DFT results

Task: estimate the hybrid DFT (HSE06) result for orthorhombic KAuS2 (potassium gold sulfide) (#47).
Answer: calculated minimum direct energy gap 1.907 eV

Task: estimate the HISS result for monoclinic MgPb2SnS4 (magnesium lead tin sulfide) (#10) (+1.2% uniaxial deformation along [100]).
Answer: calculated minimum direct energy gap 0.305 eV

Task: estimate the DFT (PBEsol) result for orthorhombic Ga2TaNbO8 (gallium tantalum niobium oxide) (#65).
Answer: calculated minimum direct energy gap 1.753 eV

Task: estimate the r²SCAN+D4 result for monoclinic AuPS2 (#8).
Answer: calculated minimum direct energy gap 0.926 eV

Q: What does DFT (r2SCAN) give for orthorhombic ZnSiN2 (Pna21) (+1% biaxial strain in the (001) plane)?
A: The calculated minimum direct energy gap is 4.092 eV.

Task: estimate the hybrid DFT (HSE06) result for orthorhombic TaAgTlKSe4 (#23).
Answer: calculated minimum direct energy gap 2.726 eV and directionally averaged hole effective mass (harmonic mean) 0.923 m₀

Q: What does OFR2 give for rhombohedral ZrGaCN (#160)?
A: The calculated minimum direct energy gap is 1.827 eV.

Q: What does vdW-DF-C09 give for spinel silicon nitride (+4.5% strain along [111], no Poisson relaxation)?
A: The calculated minimum direct energy gap is 2.902 eV.
Experiment gives unstrained Si3N4 (Fd-3m) a band gap of 5.05 eV.